{"compound": "cubic Ba2HfOsO6", "space_group": "#225", "system": "neutral O monovacancy (V_{O}), O-rich", "method": "DFT-PBEsol", "formation enthalpy [eV]": 5.3}
{"compound": "tetragonal NdOI", "space_group": "#129", "method": "r2SCAN+rVV10", "incompressibility [GPa]": 35}
{"compound": "hexagonal PtGe", "space_group": "#194", "experiment": "PtGe (Pnma): volume 16.14 Å³/atom (diffraction)", "method": "DFT-r2SCAN", "cell volume per atom [Å3/atom]": 17}
{"compound": "BiInTe2", "space_group": "Fd-3m", "method": "DFT-r2SCAN", "cell volume per atom [Å3/atom]": 34}
{"compound": "rhombohedral CsScTe2", "space_group": "#166", "method": "DFT-HSE06", "calculated lowest direct bandgap [eV]": 2.20, "calculated Eg (with SOC) [eV]": 1.29}
{"compound": "tetragonal Ba8O(O2)7", "space_group": "#107", "method": "DFT-r2SCAN", "E_f [eV per atom]": -2.1}
{"compound": "monoclinic Ca2Mg3ZnAs2P2", "space_group": "#6", "method": "DFT-r2SCAN", "E_f [eV per atom]": -1.1}
{"compound": "tetragonal NiCoN", "space_group": "#123", "method": "DFT-r2SCAN", "calculated density [g/cm³]": 7.79, "energy relative to competing phases [meV per atom]": 134, "cohesive energy Ec [eV per atom]": 4.61, "density of states at the Fermi level [per eV per atom]": 0.51}